Q: What does PBEsol give for Sb at the Si position in ordered Sn0.5Ge1.5SiN4 (No. 166) (1/4 substitution)?
A: The computed width of the largest electronic gap close to E_F is 0.951 eV and the computed electronic gap between occupied and empty levels is 0.000 eV.

Task: estimate the B3PW91 result for Zn at the Ga position in C3 Ga1 N1 Si3 (No. 6) (1/4 substitution) (remark: doubtful: the moment doesn't fit the electron count, so bands are partly filled on this k-mesh).
Answer: computed width of the largest electronic gap close to E_F 3.172 eV, computed electronic gap between occupied and empty levels 0.000 eV, net magnetic moment of the simulation cell (spin only) 0.750 Bohr magnetons and highest spin moment of any atom 0.168 Bohr magnetons

Task: estimate the HSE06 result for Cu1 F6 Na1 Sr1 (No. 149).
Answer: computed width of the largest electronic gap close to E_F 4.626 eV, computed electronic gap between occupied and empty levels 4.109 eV and highest spin moment of any atom 1.229 Bohr magnetons

Q: What does r2SCAN+SOC give for Ag1 S1 Tl1 (No. 62)?
A: The computed width of the largest electronic gap close to E_F is 0.561 eV and the computed electronic gap between occupied and empty levels is 0.561 eV.

Task: estimate the DD-r2SCANH result for Sn at the Ge position in Cu2 Ge1 S3 (No. 36) (1/6 substitution).
Answer: computed width of the largest electronic gap close to E_F 1.199 eV and computed electronic gap between occupied and empty levels 1.199 eV
In experiments on undoped Cu2 Ge1 S3 (Cc), the band gap is 1.65 eV (powder, 295 K, quantum-efficiency edge).

Task: estimate the HSE06 result for Cl at the Te position in ordered SnS0.5SeTe0.5 (No. 12) (1/4 substitution).
Answer: computed width of the largest electronic gap close to E_F 0.383 eV and computed electronic gap between occupied and empty levels 0.000 eV

Q: What does HSE06 give for Sb at the Te position (site 2 of 2) in ordered PbSe0.5Te0.5 (No. 74) (with 12.5% antimony)?
A: The computed width of the largest electronic gap close to E_F is 0.295 eV and the computed electronic gap between occupied and empty levels is 0.000 eV.
As measured, undoped PbSe0.5Te0.5 (alloy, Fm-3m) has a band gap of 0.3 eV (300 K, optical gap).

Q: What does r2SCAN+D3(BJ) give for Na substituting for Ti in baddeleyite-type TiO2 (P21/c) (1 in 8)?
A: The computed width of the largest electronic gap close to E_F is 1.595 eV and the computed electronic gap between occupied and empty levels is 0.544 eV.
When TiO2 (TiO2(B)) is measured, the band gap is 3.0 eV (n-type).